Simulation summary

compound, space group, system, method, result, observed
WAu, Cmme, at the lattice parameters of NbAu, HSE, calculated band gap 0.00 eV, -
Mo2SSeTe2, R3m, -, TASK, harmonic average of the effective mass of holes over crystal directions 0.979 m₀, -
ordered Sr0.5Ca0.5Cl2, P4/nmm, "(2,2) superlattice", CAM-B3LYP, calculated band gap 9.48 eV, -
MgZn2O3, I4/mmm, +2.25% biaxial strain in the (001) plane, DD-RSH-CAM, calculated smallest direct gap 5.341 eV, "MgZn2O3 (alloy, P63mc): band gap 3.99 eV (film, optical transmission)"
Nb2RuNi, P4/mmm, on the lattice of W2RuNi, HSE, N(E) within ~0.2 eV of EF 0.637 states/eV per atom; spin polarization near EF -3.92 %; largest on-site spin moment 0.204 μB, -
Pt2Pd3, I4/mmm, under biaxial strain of +0.5% in the (110) plane, r²SCAN, lattice parameter a 2.765 Å; lattice parameter c 19.70 Å; mass per unit volume 15.64 g/cm3; average nearest-neighbor distance ⟨dNN⟩ 2.764 Å; min. Pd–1NN distance 2.762 Å; maximum first-shell Pd–neighbour separation r_max 2.787 Å, -
Ta3Nb5Pt2, Amm2, +2.4% shear strain between [010] and [100], GGA-PBEsol, N(E) within ~0.2 eV of EF 1.066 states/eV per atom; strain energy Es 2.053 meV atom⁻¹; shear stress τ 1.755 GPa, -
ScSbO3, R3m, at the lattice parameters of InSbO3, PBE0, calculated smallest direct gap 5.571 eV, -